{"formula": "Li2NiAl3", "sg": "P-3m1, #164", "xc": "PBEsol", "room-temperature resistivity [μΩ-cm]": 8.2}
{"formula": "Y3MgN", "sg": "Pm-3m", "xc": "r2SCAN", "room-temperature resistivity [μΩ-cm]": 142.8}
{"formula": "SrHgSn", "sg": "P63mc, #186", "xc": "PBEsol", "room-temperature resistivity [μΩ-cm]": 66.6}
{"formula": "La2PI2", "sg": "P-3m1, #164", "xc": "r2SCAN", "room-temperature resistivity [μΩ-cm]": 55.0}
{"formula": "LiLuPd2", "sg": "P4/mmm, #123", "xc": "PBEsol", "room-temperature resistivity [μΩ-cm]": 10.6}
{"formula": "Mg2PdAg", "sg": "Fm-3m, #225", "xc": "PBEsol", "room-temperature resistivity [μΩ-cm]": 4.2}
{"formula": "LiScSi", "sg": "P-62m, #189", "xc": "r2SCAN", "room-temperature resistivity [μΩ-cm]": 44.9}
{"formula": "RhAuZn2", "sg": "P4/mmm, #123", "xc": "PBEsol", "room-temperature resistivity [μΩ-cm]": 7.1}
{"formula": "LaRu2GaGe", "sg": "I4mm, #107", "xc": "PBEsol", "room-temperature resistivity [μΩ-cm]": 52.6}
{"formula": "MgPd6Pb", "sg": "Fm-3m, #225", "xc": "r2SCAN", "room-temperature resistivity [μΩ-cm]": 17.8}
{"formula": "trigonal SrGe2", "xc": "PBEsol", "room-temperature resistivity [μΩ-cm]": 47.1}
{"formula": "TaSiAs", "sg": "P4/nmm, #129", "xc": "r2SCAN", "room-temperature resistivity [μΩ-cm]": 42.5, "measured": "TaSiAs (P4/nmm): resistivity = 398 μΩ cm (nanostructure, 725 nm, 300 K, four-terminal resistance)"}